Simulation summary

- ScBP2 (No. 156): DFT-r2SCAN cell volume per atom 16.1 Å^3/atom
- CdZnTe2 (P-4m2), +2.4% biaxial strain in the (110) plane, other dimensions held: DFT-PBE electron effective mass 0.06 m₀
- Hf2NbVGa12 (P4mm): DFT-PBE a-axis lattice constant 3.931 Å, c-axis lattice parameter 17.12 Å
- WMo3O12 (Pm), +0.75% uniaxial strain along [100]: vdW-DF-cx calculated band gap 1.47 eV
- CdCoO2 (Pmc21), spins alternating (001) planes: DFT-PBE (remark: doubtful: it includes the strain energy of another functional's geometry) total energy with respect to the ferromagnetically initialised solution -41.73 meV per Co atom
- Au3Cu3Sn5Bi (No. 156): PET-OMAD-S (machine-learned potential) formation energy per atom -0.11 eV/atom
- CsVI3 (P63/mmc), spins alternating (0001) planes: DFT-r2SCAN largest local magnetic moment (spin contribution) 2.630 μB, relative energy vs. FM start -69.37 meV per V atom [measured: CsVI3 (CsNiCl3 type, P63/mmc): ordered moment 1.6 μB (for V, extrapolated to 0 K)]
- RuPt (No. 166): DFT-PBEsol (remark: without LO-TO splitting) maximum zone-center phonon frequency (no LO-TO splitting) 218 cm⁻¹
- ScGaAl2N4 (P2/m): PET-MAD-S 1.6 (machine-learned potential) softest optical mode frequency at q = 0 (negative if unstable) 154.2 cm⁻¹
- AuTe2I (No. 51), -2.4% (001) biaxial strain: DFT-PBE (remark: doubtful) DOS near EF (about ±0.2 eV) 0.133 states/eV per atom
- dicesium sodium yttrium hexachloride (No. 123), P = 8 GPa: DFT-r2SCAN cell volume per atom 25.3 Å^3/atom [measured: Cs2NaYCl6 (Fm-3m) at ambient pressure: volume 30.97 Å³/atom (diffraction)]
- Fe2Co3Pt7Cu2 (P4mm): EAM (force field) (remark: without LO-TO splitting) maximum zone-center phonon frequency (no LO-TO splitting) 244 cm⁻¹